First-principles data

According to DFT-HSE06, Cu₂ZnSi₂ [No. 12] (-2% biaxial strain in the (001) plane) has a mean atomic volume of 14.5 Å³ per atom.

According to PET-MAD-S 1.6 (machine-learned potential), Ruddlesden–Popper K3Cd2F7 [I4/mmm] (remark: without LO-TO splitting) has a maximum zone-center phonon frequency (no LO-TO splitting) of 461 cm⁻¹.

According to PET-OMat-S (machine-learned potential), CoNi₁₂Cu₃ [No. 123] has a mean atomic volume of 10.9 Å³ per atom.

According to DFT (LDA), ordered AgCl₀.₅I₀.₅ [No. 156] (+0.5% uniaxial strain along [11-20]) has a mean atomic volume of 28.3 Å³ per atom.

At the GFN1-xTB (tight binding) level, In₄BP₅ [No. 119] shows a mean atomic volume of 23.5 Å³ per atom.

At the MACE-MPA-0 (machine-learned potential) level, In2MoO6 [I-42m] shows an incompressibility of 123 GPa.

Experiment gives WC (P-6m2) a volume of 10.38 Å³/atom (300 K, diffraction). At the MACE-MPA-0 (machine-learned potential) level, WC [No. 141] shows a mean atomic volume of 11.3 Å³ per atom.

According to DFT-PBEsol, Cd₃SbCl₃ [No. 221] (on the lattice of Cd3SbBr3) has an electronic density of states near the Fermi level (within about 0.2 eV) of 0.123 states/eV per atom, a Hill-averaged shear modulus G_H of 16.51 GPa, a Hill-averaged Young's modulus of 42.57 GPa, an elastic stiffness c11 of 62.68 GPa, an elastic stiffness c12 of 19.14 GPa and an elastic stiffness c44 of 13.70 GPa.

According to PBEsol+SOC, MgMnSe₂ [No. 115] (at 3 GPa) has a net magnetic moment μ of 1.25 μ_B/atom.

According to DFT-PBEsol, Cs₂TlAlCl₆ [No. 225] has a directional harmonic mean hole mass ⟨1/m_h*⟩⁻¹ of 1.183 mₑ.

According to DFT-PBEsol, MnGe₂ [No. 123] (spins alternating (100) planes) has a calculated density of 7.688 g cm⁻³ and a ⟨d_NN⟩ of 2.468 angstrom.

According to DFT-PBEsol, InSbSe4 [C2/m] (on the lattice of RhSbSe4) has an electronic density of states near the Fermi level (within about 0.2 eV) of 0.621 states/eV per atom.